First-principles data

spessartine garnet Al2Mn3O12Si3 was studied in SCAN, where its calculated smallest valence-to-conduction band separation at the same k-point equals 3.60 eV. Within DD-RSH-CAM with spin-orbit coupling, P2Se6Sn2 (P21/c) (r2SCAN+rVV10 optimized structure) is found to have a calculated smallest valence-to-conduction band separation at the same k-point of 1.87 eV. As measured, it has a band gap of 1.73 eV (single crystal). Within SCAN, PtSbY (F-43m) is found to have a calculated smallest valence-to-conduction band separation at the same k-point of 0.10 eV. When it is measured, the band gap is 0.16 eV (high-temperature resistivity). AgBiP2Se6 (R-3) (r2SCAN+rVV10 optimized structure) was studied in G0W0@PBE, where its calculated smallest valence-to-conduction band separation at the same k-point equals 2.09 eV. As measured, it has a smallest direct gap of 1.67 eV (20 K, micro-thermoreflectance). Cd4As2I3 (Pa-3) was studied in PBE0, where its calculated smallest valence-to-conduction band separation at the same k-point equals 2.71 eV. Within evGW0, zinc-blende GaP (F-43m) (r²SCAN-relaxed geometry) is found to have a calculated smallest valence-to-conduction band separation at the same k-point of 2.99 eV. Measurements on it find a smallest direct gap of 2.78 eV (zincblende, 300 K, at zone centre). monoclinic HfO2 (P21/c) was studied in PBE+D3, where its calculated smallest valence-to-conduction band separation at the same k-point equals 4.12 eV. When HfO2 (P21/c) is measured, the smallest direct gap is 5.61 eV (monoclinic, powder, 300 K, diffuse reflectance). Ba3V2O8 (R-3m) (on the r2SCAN structure) was studied in LC-ωPBE, where its calculated smallest valence-to-conduction band separation at the same k-point equals 11.14 eV. Experimentally, it has a band gap of 3.57 eV (powder, UV-vis diffuse reflectance). Rb2In2(Te4O10)(TeO3)2 (P-1) was studied in B3LYP, where its calculated smallest valence-to-conduction band separation at the same k-point equals 4.76 eV. Within r2SCAN0, Cs2O12TeW3 (P63) is found to have a calculated smallest valence-to-conduction band separation at the same k-point of 5.12 eV. Within BLYP, BiCdO2Cl (P21/m) (remark: it relaxed far from the starting structure) is found to have a calculated smallest valence-to-conduction band separation at the same k-point of 2.71 eV. EuK2Se5Si (P21/c) was studied in PBE0, where its calculated smallest valence-to-conduction band separation at the same k-point equals 2.98 eV. Experiment gives EuK2Se5Si (P21/c) a band gap of 2.0 eV (monoclinic). Within r²SCAN, GeMnP2 chalcopyrite is found to have a calculated smallest valence-to-conduction band separation at the same k-point of 1.42 eV. Within r²SCAN, AsRb3S11Ta2 (Cc) is found to have a calculated smallest valence-to-conduction band separation at the same k-point of 2.22 eV. In experiments on it, the optical gap is 2.21 eV (powder, electronic absorption spectroscopy). Within evGW0, CsYTe3O8 (R-3) (on the r2SCAN structure) is found to have a calculated smallest valence-to-conduction band separation at the same k-point of 5.61 eV. Al2Mg3O12Si3 (Ia-3d) (r²SCAN-relaxed geometry) was studied in DD-r2SCANH, where its calculated smallest valence-to-conduction band separation at the same k-point equals 9.25 eV. Measurements on it find a band gap of 8.7 eV (pyrope, 300 K, normal-incidence specular reflectance). wulfenite (PbMoO4) (I41/a) (on the r2SCAN structure) was studied in G0W0@r2SCAN, where its calculated smallest valence-to-conduction band separation at the same k-point equals 4.48 eV. Within r2SCAN0, ilmenite-type BiNaO3 (r²SCAN-relaxed geometry) is found to have a calculated smallest valence-to-conduction band separation at the same k-point of 3.66 eV. Within HSEsol, beta-MnS (F-43m) is found to have a calculated smallest valence-to-conduction band separation at the same k-point of 3.30 eV. Within r²SCAN, β-B2HfO5 is found to have a calculated smallest valence-to-conduction band separation at the same k-point of 5.11 eV. karrooite (MgTi2O5) (Cmcm) was studied in r2SCAN+rVV10, where its calculated smallest valence-to-conduction band separation at the same k-point equals 3.31 eV. In experiments on it, the band gap is 3.6 eV (298 K). Within MS2, kyawthuite (BiO4Sb) is found to have a calculated smallest valence-to-conduction band separation at the same k-point of 3.13 eV. Nb2O15Pb2Se4 (C2/c) (r²SCAN-relaxed geometry) was studied in PBE0, where its calculated smallest valence-to-conduction band separation at the same k-point equals 4.62 eV. BiO8Se2V (P21/c) was studied in HSEsol, where its calculated smallest valence-to-conduction band separation at the same k-point equals 3.81 eV.